DFT results

tricopper silicide (Cu3Si) in #194, (0001) slab, 10.2 Å film | BEEF-vdW | calculated energy band gap 0.00 eV
Ga4PAs3 in #38, neutral phosphorus on the gallium site (PGa) (next to 2 As and 2 P), 32-atom cell | HSE03 | calculated largest eigenvalue gap in the neighborhood of the Fermi level 0.356 eV | calculated HOMO-LUMO energy gap ΔE_HL 0.356 eV [measured: Ga4PAs3 (alloy, F-43m): band gap = 1.72 eV (film, photoluminescence)]
Hf2TaMoNb2 in #74 | r²SCAN | density ρ 12.02 g/cm3 | mean distance to the closest neighbouring atom 2.818 angstrom | unit-cell parameter a 4.696 angstrom | unit-cell edge length b 4.703 angstrom | unit cell dimension c 20.52 angstrom | mean separation ⟨d⟩ between tantalum and its 13 closest neighbors 3.021 angstrom
Hf6MnAsP in #174 | HSE06 | density of states within about 0.4 eV of the Fermi energy 0.416 states/eV per atom | spin polarisation of the electronic states near the Fermi level -2.40 % | maximum local spin moment 2.930 Bohr magnetons
Bi2Ge3O9 in P63/m, Sc substituting for Bi, 1 in 4 | PBEsol | ΔE_sub -4.66 eV
Na2AgI2Cl in Immm | MACE-MPA-0 (machine-learned potential) | modulus of rigidity (Hill average) 5.23 GPa | polycrystalline Young's modulus (Hill) 14.36 GPa | energy relative to the composition-weighted average of Na2AgCl3 and Na2AgI3 in their Immm forms -1.954 meV atom⁻¹ | ν_H 0.372 | polycrystalline longitudinal sound velocity 2.508 km/s | aggregate shear-wave velocity V_S 1.131 km/s
LaAgOSe(100) in #129, 4.1 Å film | PBEsol | IP 4.50 eV
In5AlAs2Sb4 in #25, neutral vacant indium site (VIn) (site 1 of 5), 24-atom cell | PBEsol | density of states within about 0.4 eV of the Fermi energy 0.382 states/eV per atom
IrRhZnSn(110) in #216, 11.0 Å film | HSEsol (remark: doubtful: it includes the strain energy of another functional's geometry) | surface energy per unit area 1.52 J/m^2
lanthanum scandate (LaScO3) in #148 | r²SCAN | modulus of rigidity (Hill average) 48.16 GPa | polycrystalline Young's modulus (Hill) 129.4 GPa | second-order elastic constant C11 233.6 GPa | second-order elastic constant C12 128.1 GPa | second-order elastic constant C13 92.12 GPa | second-order elastic constant C33 173.0 GPa
Ba2YHfO6 in #225, substitutional molybdenum impurity at the hafnium site (MoHf), 1 in 4 | HSE12 | density of states within about 0.4 eV of the Fermi energy 0.157 states/eV per atom | spin polarisation of the electronic states near the Fermi level -90.41 % | total spin moment per cell 2 Bohr magnetons | maximum local spin moment 0.157 Bohr magnetons
AgNi2GaF8 in #65, neutral gallium on the nickel site (GaNi), 24-atom cell | r2SCAN+rVV10 | calculated HOMO-LUMO energy gap ΔE_HL 0.000 eV
LaZn2GaGe in #67, substitutional antimony impurity at the germanium site (SbGe), 1 in 6 | HSE06 | ΔE_sub 0.43 eV
HfZrNb2Si2(100) in #107, 7.6 Å film | HSE06 (remark: doubtful: it includes the strain energy of another functional's geometry) | surface energy per unit area 2.63 J/m^2
chalcopyrite ZnGeAs2 in I-42d, Mn substituting for Ge, 1 in 8 | MVS | total spin moment per cell 3.013 Bohr magnetons | maximum local spin moment 3.878 Bohr magnetons
PuP in Fm-3m | MGGAC | density of states within about 0.4 eV of the Fermi energy 1.439 states/eV per atom | spin polarisation of the electronic states near the Fermi level 90.83 % | maximum local spin moment 4.861 Bohr magnetons [measured: ordered moment = 0.71 μB (for Pu)]
PdAu2 in #166 | MS-PBEl (remark: doubtful: it includes the strain energy of another functional's geometry) | enthalpy of formation -0.04 eV per atom
LiCrSe2 in #166 | r²SCAN | harmonic mean of the directional hole effective masses 0.797 mₑ | maximum local spin moment 3.074 Bohr magnetons
SnSi4CGe4 in P1 | PBEsol | average volume per atom 19.6 Å³/atom
ZrSe2Br2 in #12, neutral selenium self-interstitial (Se_i), 30-atom cell | HSE06+D3(BJ) | calculated largest eigenvalue gap in the neighborhood of the Fermi level 1.721 eV | calculated HOMO-LUMO energy gap ΔE_HL 1.721 eV
BaMg2AuZn in I4mm | optB88-vdW (remark: doubtful: it includes the strain energy of another functional's geometry) | enthalpy of formation -0.46 eV per atom
CsInBr3 in P-1, (001) surface, 8.7 Å film | PBEsol | calculated energy band gap 2.79 eV
LiLa2MoO6 in P21/c, neutral O vacancy (site 3 of 3), 40-atom cell | HSE06 | mean outward relaxation of the nearest neighbours around the defect 0.066 angstrom | greatest distance moved by any host atom 0.231 angstrom
Rb2OsO4 in I-42m | MACE-MPA-0 (machine-learned potential) (remark: doubtful: it relaxed to a cell whose proportions differ from the given one's by over 8%) | frequency of the lowest Γ-point optical mode (negative values denote imaginary frequencies) 59.54 cm⁻¹
TiNi4Al5 in P4/mmm, (110) surface, 8.0 Å film | r²SCAN | surface energy per unit area 1.79 J/m^2
beta-platinum dioxide(100), 8.9 Å film | r2SCAN+D3(BJ) | surface energy per unit area 2.22 J/m^2
Ti2VSi2Ge in #65 | r²SCAN | density of states within about 0.2 eV of the Fermi energy 0.564 states/eV per atom
Ca3Ir2Ge4 in C2/m, (010) surface, 6.4 Å film | SevenNet-l3i5 (machine-learned potential) | surface energy per unit area 0.81 J/m^2
SrIrRhO6 in #149 | r²SCAN | density of states within about 0.4 eV of the Fermi energy 0.534 states/eV per atom | spin polarisation of the electronic states near the Fermi level 24.06 % | maximum local spin moment 1.000 Bohr magnetons | energy relative to the composition-weighted average of SrIr2O6 and SrRh2O6 in their P-31m forms -21.38 meV atom⁻¹
CaMn2Bi2 in P21/m, (010) surface, 4.0 Å film | LDA (remark: not the ground state) | density of states within about 0.2 eV of the Fermi energy 0.977 states/eV per atom | spin polarisation of the electronic states near the Fermi level -6.90 % | maximum local spin moment 4.337 Bohr magnetons
KInTe2(100) in #140, 17.1 Å film | MGGAC | EA 3.86 eV
Mg3Ni2Ga in #227, neutral carbon at an interstitial site (C_i), 24-atom cell | SCAN | density of states within about 0.4 eV of the Fermi energy 0.417 states/eV per atom